First-principles data

Within phonons alone in PBEsol, at 300 K, Ti2NH (P21/m, No. 11) is found to have an electronic mean free path ℓ at T = 300 K of 12.5 nm.
ZnY2Ge2 (P4/mbm, No. 127) was studied in DFT (r2SCAN), where its volume per atom equals 21.2 Å^3/atom.
ZnGeN2 (C222, No. 21) was studied in hybrid DFT (HSE06), where its volume per atom equals 11.3 Å^3/atom. In the lab, ZnGeN2 (Pna21) shows a volume of 11.40 Å³/atom (diffraction).
Within DFT (r2SCAN), ScTiTaO6 (Pc) is found to have a ρ of 6.10 g cm⁻³, an energy above the convex hull of competing phases of 9 meV per atom and a cohesive energy of the solid of 7.17 eV per atom.
Within hybrid DFT (HSE06), Sn3O5PF (P3, No. 143) is found to have a theoretical minimum vertical gap between the valence and conduction bands of 3.34 eV. In the lab, Sn3O5PF (P21/c) shows a band gap of 3.62 eV (powder, 295 K, diffuse reflectance).
Within r²SCAN+rVV10, Al2BaTeBr6 (P1, No. 1) is found to have a magnetic moment of 0.00 μ_B/atom.
Mo3Al2Si4 (C222) was studied in DFT (r2SCAN), where its lowest optic-mode frequency ω_opt,min equals 139 cm⁻¹, its ω_max(Γ) without LO-TO splitting equals 431 cm⁻¹ and its root-mean-square vibrational frequency equals 291 cm⁻¹.
Within DFT (r2SCAN), BaAu2Sb2 (I4/mmm) is found to have a volume per atom of 27.0 Å^3/atom.
Within G0W0 from r²SCAN (with r²SCAN's spin-orbit coupling added), Sr8H8I5Br3 (P4mm) is found to have a theoretical E_g^dir (G0W0+SOC) of 5.51 eV and a theoretical G0W0+SOC direct–fundamental gap difference of 0.11 eV.
Zr2InNS2 (R-3m, No. 166) was studied in r²SCAN+rVV10, where its energy width of the hyperbolic regime equals 0.52 eV, its chroma equals 15, its lightness L* equals 79, its CIE a* equals 0.00, its CIELAB b* equals 15 and its minimum principal-axis plasma energy ħω_p,min equals 2.09 eV.
Within r²SCAN with spin-orbit coupling, Tl3InCl4 (R-3m) is found to have a valence-band-edge spin splitting calculated with r²SCAN of 0.000 meV, a valence-band-edge Rashba constant calculated with r²SCAN of 0.00 eV Å, a spin splitting at the bottom of the conduction band with the r2SCAN meta-GGA of 0.000 meV, a r2SCAN Rashba coefficient α_R at the CBM of 0.00 eV Å and a valley splitting at the valence band maximum (r2SCAN) of 0.000 meV.
Within DFT (r2SCAN), In9Th7 (Amm2, No. 38) (remark: the magnetic order is undecided) is found to have a largest atom-resolved magnetic moment of 0.23 Bohr magnetons, a magnetisation μ_0M of 0.00 T, a spin polarization ratio at the Fermi energy (absolute value) of 0.0 % and a min(E_non-FM) − E_FM of -2 meV per magnetic atom.
Within r²SCAN+rVV10, Hf3K4Se14 (C2/c, No. 15) is found to have a mean refractive index change per unit pressure of 77.55 10⁻³ per GPa, a max. stress optical coefficient (SOC) of 82.5 per TPa, a largest longitudinal-mode acousto-optic figure of merit of 253.98 10⁻¹⁵ s³/kg and a Brillouin figure (n⁷p²/ρv)_max of 2684.3 10⁻⁹ m² s/kg.
Nd3SrON3 (P4/mmm, No. 123) (temperature: 600, doping: 20) was studied in a constant relaxation time in r²SCAN with spin-orbit coupling, where its CRTA Seebeck coefficient α at an n-type carrier density of 10²⁰ cm⁻³ and 600 K equals -97 μV K⁻¹ and its S (p-type, 10²⁰ cm⁻³, 600 K, constant τ) equals 236 μV K⁻¹.
Within r²SCAN, from the Fermi surface, LiLaGe2 (Pnma) is found to have a ⟨ω_p⟩ of 2.02 eV.
Zr4Nb5Al3 (Amm2) was studied in DFT-PBEsol, where its ρ equals 6.69 g cm⁻³ and its density of states at the Fermi energy equals 0.97 per eV per atom.
Within DFT (r2SCAN), cubic CsPbCl3 (Pm-3m) is found to have an ε_∞ of 3.62.
half-Heusler SnPtHf was studied in r²SCAN+rVV10, where its theoretical bandgap equals 1.05 eV.
TiLi2Rb2Te4 (P42/mcm, No. 132) (gap: HSE06, wavelength: 589, thickness: 500) was studied in r²SCAN+rVV10 with independent particles and HSE06's gap, where absorption reaches 1 per μm (remark: by direct transitions alone, 0.45 eV above the indirect gap), where its threshold energy hν for an absorption coefficient of 1 per micron equals 2.29 eV.
Within DFT (r2SCAN), LaB2C4 (Cmmm) is found to have a magnetic moment of 0.00 μ_B/atom.
ScSBr (Pmmn, No. 59) was studied in hybrid DFT (HSE06), where its theoretical minimum vertical gap between the valence and conduction bands equals 3.19 eV.
Within r²SCAN+rVV10, Na3PO2S2 (Cm, No. 8) is found to have a formation energy per atom of -1.72 eV per atom.
ZnHgGeS4 (I-4, No. 82) was studied in DFT (r2SCAN), where its volume per atom equals 22.6 Å^3/atom.
Within HSE06 with spin-orbit coupling, PdCs2At6 (I4/mmm, No. 139) is found to have a SOC-included electronic gap at the HSE06 level of 0.17 eV, a signed inversion gap at the HSE06 level (positive if normal, negative if inverted) of 0.73 eV and a topologically nontrivial band gap calculated with HSE06 of 0.00 eV.